First-principles data

formula; symmetry; system; functional; result; experiment
MgCd2HgO4; R3m; -; PBEsol; ΔHf -1.20 eV atom⁻¹; -
GaAgOS; Pmm2, orthorhombic; -1.2% isotropic strain within the (010) plane; PBEsol; calculated VBM–CBM gap 0.00 eV; -
PdLaKO₃; C2/m, monoclinic; -1.6% isotropic strain within the (010) plane; SevenNet-l3i5 (machine-learned potential); mean atomic volume 16.2 A^3/atom; unstrained PdLaKO3 (C2/m): volume = 15.97 Å³/atom (294 K, diffraction)
In₃AlSbP₃; R3m, rhombohedral; -; PBEsol; mean atomic volume 26.1 A^3/atom; -
Hf₂Mg₃O₇; Cmc2₁, orthorhombic; +3% isotropic strain within the (001) plane; MACE-MPA-0 (machine-learned potential); "energy relative to the unstrained structure 17.80 meV/atom; mean in-plane stress σ∥ (positive = tensile) 8.003 GPa"; -
LuAuSn; F-43m; +1.6% uniaxial strain along [001], other dimensions held; PBE; "electronic DOS in a window of about ±0.2 eV centered on the Fermi energy 0.083 states/eV per atom; energy relative to the unstrained structure 2.447 meV/atom; stress along the uniaxial loading direction (positive for tension) 1.966 GPa"; -
half-Heusler NiHfSi; -; -1.5% isotropic strain within the (001) plane; PBEsol; lowest optical phonon frequency at Γ (imaginary shown as negative) 249.3 cm-1; -
Cd₃ZnTe₄; P4̄3m, cubic; ε = -3.6% along [110], all other strain components zero; LDA; lowest optical phonon frequency at Γ (imaginary shown as negative) 29.74 cm-1; -